Calculated properties

Q: What does DFT (r2SCAN) give for ThFe2SiC (Cmcm)?
A: The bulk modulus is 144 GPa.

Task: estimate the DFT (r2SCAN) result for TaNb2Mn3 (P4/mmm).
Answer: bulk modulus 239 GPa

Q: What does DFT (r2SCAN) give for Ca4Au5In (P4/mmm)?
A: The bulk modulus is 58 GPa.

Task: estimate the r²SCAN+rVV10 result for Ca2RhIn (Cm, monoclinic).
Answer: bulk modulus 27 GPa

Q: What does r²SCAN+U give for Ba2YTi3O8 (P4/mmm, tetragonal)?
A: The bulk modulus is 140 GPa.

Q: What does DFT (r2SCAN) give for Sc2Pt9In (P4/mmm, tetragonal)?
A: The bulk modulus is 219 GPa.

Q: What does DFT (r2SCAN) give for La2Al2GeS8 (Cmc2_1, orthorhombic)?
A: The bulk modulus is 53 GPa.

Q: What does DFT (r2SCAN) give for Y2Pt9Ga (P4/mmm, tetragonal)?
A: The bulk modulus is 200 GPa.

Task: estimate the DFT (r2SCAN) result for Nb3RhC (Cmcm, orthorhombic).
Answer: bulk modulus 230 GPa

Task: estimate the DFT (r2SCAN) result for Sc3Fe2Ge4 (P-1, triclinic).
Answer: bulk modulus 99 GPa

Q: What does DFT (r2SCAN) give for β-Sn2P2O7 (P-1)?
A: The bulk modulus is 17 GPa.

Task: estimate the DFT (r2SCAN) result for Nb6CoAl (Pm-3, cubic).
Answer: bulk modulus 177 GPa

Q: What does r²SCAN+U give for MgMnP4O12 (C2/c)?
A: The bulk modulus is 65 GPa.

Q: What does DFT (r2SCAN) give for SrAg2SnS4 (I222)?
A: The bulk modulus is 42 GPa.

Task: estimate the DFT (r2SCAN) result for CaCuSb (P6_3/mmc, hexagonal).
Answer: bulk modulus 58 GPa

Task: estimate the DFT (r2SCAN) result for MnP-type nickel monosilicide (Pnma, orthorhombic).
Answer: bulk modulus 181 GPa
In experiments on NiSi (Pnma), the bulk modulus is 165 GPa (powder, 300 K, synchrotron X-ray diffraction in a diamond anvil cell).

Task: estimate the DFT (r2SCAN) result for La2Pd3Ga4Sn (P-4m2).
Answer: bulk modulus 98 GPa

Q: What does r²SCAN+rVV10 give for La4Y3S8 (C2/m)?
A: The bulk modulus is 78 GPa.

Task: estimate the DFT (r2SCAN) result for ScAgZn2 (Fm-3m).
Answer: bulk modulus 96 GPa

Q: What does DFT (r2SCAN) give for phase A (Mg7Si2O8(OH)6)?
A: The bulk modulus is 105 GPa.

Q: What does DFT (r2SCAN) give for Zr4GeSb7 (Pm, monoclinic)?
A: The bulk modulus is 93 GPa.

Task: estimate the DFT (r2SCAN) result for Zr2PdAs2 (P6_3/mmc, hexagonal).
Answer: bulk modulus 140 GPa

Q: What does DFT (r2SCAN) give for rhombohedral PuGa3?
A: The bulk modulus is 75 GPa.

Q: What does DFT (r2SCAN) give for CaPd2PtB (P4mm, tetragonal)?
A: The bulk modulus is 143 GPa.